PET-OMAD-S (machine-learned potential) predicts that In₂Ga₂SeTe₃ (Fmm2, No. 42) (biaxial ε_∥ = -1.2%, (001) plane) has an atomic volume of 27.2 Å³/atom.
DFT (PBE) predicts that Sn₆Bi₃I₂Cl (C2/m, No. 12) (0.5 GPa) has an atomic volume of 34.2 Å³/atom.
MACE-MPA-0 (machine-learned potential) gives AlB₂P₂As (P3m1, No. 156) (biaxial ε_∥ = +1%, (10-10) plane) an atomic volume of 14.7 Å³/atom.
SevenNet-0 (machine-learned potential) gives Li3VO4 (Pmn21) (+1.6% uniaxial strain along [010]) an atomic volume of 11.2 Å³/atom. As measured, unstrained Li3VO4 (Pmn21) has a volume of 10.65 Å³/atom (diffraction).
PET-OMAD-S+D3(BJ) (machine-learned potential) predicts that InAl3O6 (R32) (-1% biaxial strain in the (0001) plane) has an atomic volume of 9.3 Å³/atom.
PBEsol+D3(BJ) gives CsPbCl₂Br perovskite (P4/mmm, No. 123) (biaxial ε_∥ = +1.2%, (100) plane) an atomic volume of 36.7 Å³/atom.
DFT (PBE) gives Mg₂InVO₆ (Cc, No. 9) (biaxial ε_∥ = +2%, (001) plane) an atomic volume of 12.6 Å³/atom.
CHGNet 0.3.0+D3(BJ) (machine-learned potential) gives GaInO₃ (R3c, No. 161) an atomic volume of 11.2 Å³/atom. In the lab, GaInO3 (P63/mmc) shows a volume of 11.42 Å³/atom (diffraction).
PET-OMat-S (machine-learned potential) predicts that CdHgS2 (R3m) has an atomic volume of 26.5 Å³/atom.
r2SCAN meta-GGA gives TaNb3C4 (C2/m) (at 1.5 GPa) an atomic volume of 11.2 Å³/atom.
DFT (PBEsol) gives ordered Hf₀.₂₅Zr₀.₇₅N (C2/m, No. 12) an atomic volume of 11.7 Å³/atom.
DFT (PBEsol) gives Co₂Ni₂GeSi₃ (Pm, No. 6) (biaxial ε_∥ = -4.5%, (100) plane) an atomic volume of 11.4 Å³/atom.
rigid-ion Morse (force field) predicts that ordered Sn₀.₂₅Si₀.₇₅O₂ (Pmmm, No. 47) (biaxial ε_∥ = -2%, (001) plane) has an atomic volume of 8.9 Å³/atom.
PET-OMAD-S (machine-learned potential) gives Cd₂Zn₆S₆TeSe (Pm, No. 6) (biaxial ε_∥ = +1%, (100) plane) an atomic volume of 22.3 Å³/atom.
TPSS predicts that PbNbO₃ (Pm-3m, No. 221) has an atomic volume of 13.5 Å³/atom.
DFT (PBE) gives Ti₃VO₈ (Immm, No. 71) (uniaxial strain ∥ [010]: -0.5%) an atomic volume of 10.5 Å³/atom.
SevenNet-l3i5+D3(BJ) (machine-learned potential) predicts that SnZnO2 (P4mm) (at 0.5 GPa) has an atomic volume of 16.0 Å³/atom.
GFN1-xTB (tight binding) gives ordered GaP₀.₈₇₅As₀.₁₂₅ (F-43m, No. 216) (biaxial ε_∥ = +2.25%, (111) plane) an atomic volume of 23.4 Å³/atom.
PET-OMat-S (machine-learned potential) gives AlInPAs (R3m) an atomic volume of 24.9 Å³/atom.
DFT (PBEsol) predicts that Hg₃SeTe₂ (P-3m1, No. 164) has an atomic volume of 25.7 Å³/atom.
SevenNet-l3i5 (machine-learned potential) gives lithium metatitanate (C2/m, No. 12) (ordered, space group C2/m, 39% unlike pairs) an atomic volume of 10.2 Å³/atom. Experimentally, Li2TiO3 (C2/c) has a volume of 8.86 Å³/atom (diffraction).
PET-MAD-S 1.6+D3(BJ) (machine-learned potential) gives SrV2O6 (Fm-3m) an atomic volume of 11.5 Å³/atom. Experiment gives SrV2O6 (Pnma) a volume of 12.49 Å³/atom (diffraction).
SevenNet-0 (machine-learned potential) gives La₂NiIn₅Ga₅ (I-4m2, No. 119) (biaxial ε_∥ = -1.6%, (001) plane) an atomic volume of 23.5 Å³/atom.
DFT (PBE) predicts that SnSi₃CGe₃ (Cm, No. 8) (biaxial ε_∥ = -0.75%, (001) plane) has an atomic volume of 19.7 Å³/atom.